formula; space group; case; method; remark; highest Γ-point phonon frequency [cm-1]; observed
ZrSe2; P-3m1, no. 164; -; PBE+D3(BJ); without LO-TO splitting; 250; -
Cs2SiF6; Fm-3m; at 5 GPa; r2SCAN; without LO-TO splitting; 740; Cs2SiF6 (Fm-3m) at ambient pressure: highest zone-centre phonon = 723 cm⁻¹ (powder, infrared absorption in Nujol mull)
TiAu; Pm-3m, no. 221; in the TiPt lattice; PET-OMat-S (machine-learned potential); without LO-TO splitting; 175; -
ordered Sn0.25Ge0.5Si0.25O2; Pmmm, no. 47; -0.75% (001) biaxial strain; PBE; without LO-TO splitting; 866; -
MgZnGe2O6; R3; -; SevenNet-l3i5 (machine-learned potential); without LO-TO splitting; 658; -
Cu3HgC; Pm-3m; -; MACE-MPA-0 (machine-learned potential); without LO-TO splitting; 428; -
CoCl2; -; sheet, -0.75% uniaxial strain along a shortest lattice vector; SevenNet-0 (machine-learned potential); without LO-TO splitting; 225; -
Al2PAs; R3m; -; PBEsol; without LO-TO splitting; 416; -
ordered W0.75Mo0.25O3; P4mm, no. 99; -; PET-OMat-S (machine-learned potential); without LO-TO splitting; 1013; -
Sr2AgAuP2; P-6m2, no. 187; -; PET-OMat-S (machine-learned potential); without LO-TO splitting; 231; -
Mg2HgPAs; P3m1, no. 156; -; PBE; without LO-TO splitting; 272; -
ordered W0.25Mo0.75Se2; P-6m2, no. 187; [1-100] axis strained uniaxially by +1%; PBE+D3(BJ); without LO-TO splitting; 349; -
ordered Ca2AlTa0.5Nb0.5O6; I4/mmm, no. 139; -; PBE; without LO-TO splitting; 985; -
LaIr3Ge2; P6/mmm, no. 191; -; PBEsol; without LO-TO splitting; 272; -
Ga2AlAs3; P3m1, no. 156; -; PBEsol; without LO-TO splitting; 363; -
BaPd2P2; P4/mmm, no. 123; at 1 GPa; PBE; without LO-TO splitting; 324; -
YGa2; P6/mmm, no. 191; [0001] axis strained uniaxially by +1.5%; PBEsol; without LO-TO splitting; 277; -
Li3CoF6; R-3, no. 148; -; PET-OMat-S (machine-learned potential); without LO-TO splitting; 548; -
GePtF6; R-3m; -; PBEsol; without LO-TO splitting; 580; -
ordered Si0.5Ge0.5; P-6m2, no. 187; -; CHGNet 0.3.0 (machine-learned potential); without LO-TO splitting; 353; Si0.5Ge0.5 (diamond-type random alloy, Fd-3m): highest zone-centre phonon = 490 cm⁻¹ (film, 300 K, Raman scattering)
SrTiO3; Amm2, no. 38; [100] axis strained uniaxially by -0.8%; PBEsol; without LO-TO splitting; 550; unstrained SrTiO3 (cubic perovskite, Pm-3m): highest zone-centre phonon = 546.1 cm⁻¹ (single crystal, 300 K, FTIR reflectivity)
Ta2Nb2AsBi3; C2, no. 5; -; PET-OMAD-S (machine-learned potential); without LO-TO splitting; 241; -
Pb2HgH6; I4/mmm, no. 139; -; PET-OMAD-S (machine-learned potential); without LO-TO splitting; 1280; -
MgGe2O5; Cmcm, no. 63; -; SevenNet-0 (machine-learned potential); without LO-TO splitting; 822; -
YCl3; -; 2D slab; PET-OMAD-S (machine-learned potential); without LO-TO splitting; 299; -
Ba2PdHgO4; P4/mmm, no. 123; -; SevenNet-0 (machine-learned potential); without LO-TO splitting; 576; -
ordered MgSn0.5Si0.5N2; I-4, no. 82; -; PET-OMat-S+D3(BJ) (machine-learned potential); without LO-TO splitting; 769; -
ordered Zr0.5Ti0.5Se2; -; 2D slab, -1.6% in-plane biaxial strain; PET-OMat-S (machine-learned potential); without LO-TO splitting; 286; -
MoSSe; -; sheet; PBE; without LO-TO splitting; 426; -
zinc-blende GaAs; F-43m, no. 216; uniaxial strain ∥ [111]: +2%, transverse dimensions constant; PBEsol; without LO-TO splitting; 259; unstrained GaAs (F-43m): highest zone-centre phonon = 269.1 cm⁻¹ (polycrystal, 295 K, micro-Raman)
ordered Cd0.25Zn0.75S; P3m1, no. 156; -; PBE; without LO-TO splitting; 326; -
YAgO2; P63/mmc, no. 194; +1.2% (0001) biaxial strain; PBE; without LO-TO splitting; 618; -